Computed values

| Formula | Symmetry | Theory | Result | measured |
|---|---|---|---|---|
| Sr4Ce4O11(O2) | Pm | r2SCANh | calculated least direct gap 3.64 eV; calculated band gap with spin-orbit coupling 3.44 eV; density 5.75 g/cm³; energy above competing phases 40 meV/atom | - |
| SrSbF7 | P-1 | HSE06 | calculated least direct gap 6.25 eV | - |
| AgPdF4 | C2/m | HSE06 | calculated least direct gap 1.53 eV | - |
| K2MgSiS4 | P4_2/mcm | HSE06 | calculated least direct gap 3.28 eV | - |
| CuSiO3 | P2/m | r2SCAN+U | calculated least direct gap 2.56 eV | CuSiO3 (dehydrated dioptase, R-3): band gap = 3.52 eV (powder, 300 K, UV-VIS reflectance) |
| Ga2SbS2 | P-3 | HSE06 | calculated least direct gap 0.36 eV | - |
| Sr8ON4 | F-43m | HSE06 | calculated least direct gap 1.03 eV; calculated band gap with spin-orbit coupling 0.85 eV | - |
| Ca5Sc2O8 | C2/m | HSE06 | calculated least direct gap 5.56 eV | - |
| LiAg3Ge2O6 | P6_3/mcm | HSE06 | calculated least direct gap 2.05 eV; calculated band gap with spin-orbit coupling 2.04 eV | - |
| BeNiF6 | R-3 | HSE06 | calculated least direct gap 3.71 eV | - |
| K4Cu2Te2S | P-1 | HSE06 | calculated least direct gap 1.86 eV | - |
| K3TlSnS4 | P-43n | HSE06 | calculated least direct gap 3.24 eV; calculated band gap with spin-orbit coupling 3.03 eV | - |
| MgScO(BO3) | Pmc21 | HSE06 | calculated least direct gap 5.38 eV | - |
| WMoS4 | Pnma | HSE06 | calculated least direct gap 2.11 eV; calculated band gap with spin-orbit coupling 1.62 eV | Mo0.5W0.5S2 (alloy, P63/mmc): smallest direct gap = 1.86 eV (300 K, A exciton transition energy, exciton binding not added); WMoS4 (alloy, P63/mmc): band gap = 1.4 eV (photoluminescence at ambient conditions) |
| silicon disulfide | Ibam | HSE06 | calculated least direct gap 4.66 eV; density 1.60 g/cm³; energy above competing phases -443 meV/atom | SiS2 (orthorhombic, Ibam): density = 2.02 g/cm³ |
| Tl3V5O14 | P31m | r2SCAN+U+rVV10 | calculated least direct gap 1.99 eV | - |